Compound  Symmetry  Case  Functional  Remark  top zone-centre optical mode [1/cm]  experiment
HfZrGe2O8  C222, #21  -  CHGNet 0.3.0 (machine-learned potential)  without LO-TO splitting  818  -
HfCSi4N8  Pm, #6  -  PET-OMAD-S (machine-learned potential)  without LO-TO splitting  1157  -
PbLa2Cu2O6  I4/mmm, #139  -  SevenNet-0 (machine-learned potential)  without LO-TO splitting  546  -
rock-salt silver(I) chloride  Fm-3m, #225  +3% biaxial strain in the (110) plane  GGA-PBE  without LO-TO splitting  108  unstrained AgCl (Fm-3m): highest zone-centre phonon = 119 cm⁻¹ (25 K, far-infrared reflection)
ScInAl2N4  I-4, #82  -2% biaxial strain in the (001) plane  GGA-PBEsol  without LO-TO splitting  691  -
NaCrSSe  R3m  -  PET-OMat-S (machine-learned potential)  without LO-TO splitting  300  -
L21 MnRh2Ge  -  -  GGA-PBE  without LO-TO splitting  235  -
GaAl6SbAs6  Cm, #8  -  GFN1-xTB (tight binding)  without LO-TO splitting  372  -
trigonal Te  P3121  -1.5% biaxial strain in the (10-10) plane  GGA-PBEsol  without LO-TO splitting  136  unstrained Te (P3221): highest zone-centre phonon = 142 cm⁻¹ (Raman)
SnSi3CGe3  R3m, #160  -  GFN1-xTB (tight binding)  without LO-TO splitting  497  -
YGaN2  I41/amd, #141  -  GGA-PBEsol  without LO-TO splitting  632  -
monoclinic indium monoselenide  -  +2.25% uniaxial strain along [010], other dimensions held  PBE+D3(BJ)  without LO-TO splitting  208  unstrained InSe (γ (3R), R3m): highest zone-centre phonon = 225 cm⁻¹ (single crystal, A1 nonpolar mode, Raman scattering)
Al2PSb  R3m, #160  at 2 GPa  MACE-MPA-0 (machine-learned potential)  without LO-TO splitting  425  -
Li2NbSe2  P-4m2  -  WC  without LO-TO splitting  410  -
hexagonal indium(III) nitride  -  +2.25% shear strain between [11-20] and [0001]  PET-OMAD-S (machine-learned potential)  without LO-TO splitting  553  InN (F-43m): highest zone-centre phonon = 457 cm⁻¹ (film, Raman scattering)
CaPbTi2O6  I-42m, #121  -  SevenNet-0 (machine-learned potential)  without LO-TO splitting  769  -
Sc2BiAlO6  R3  -  SevenNet-0 (machine-learned potential)  without LO-TO splitting  625  -
GaAl2AsSb2  Imm2, #44  at 4.5 GPa  GGA-PBEsol  without LO-TO splitting  380  -
WGa2  P63/mmc  -  MACE-MPA-0 (machine-learned potential)  without LO-TO splitting  349  -
niningerite (magnesium sulphide)  -  -  AM05  without LO-TO splitting  241  highest zone-centre phonon = 240 cm⁻¹ (infrared spectroscopy)
Li2TaNbO6  C2, #5  -  MACE-MPA-0 (machine-learned potential)  without LO-TO splitting  725  -
In2AlBi3  P3m1  -  GGA-PBEsol  without LO-TO splitting  270  -
beta-gallium(III) nitride  -  -  PET-OMAD-S+D3(BJ) (machine-learned potential)  without LO-TO splitting  545  highest zone-centre phonon = 552 cm⁻¹
CdZnTe2  P-4m2  -0.5% uniaxial strain along [100]  MACE-MPA-0 (machine-learned potential)  without LO-TO splitting  154  -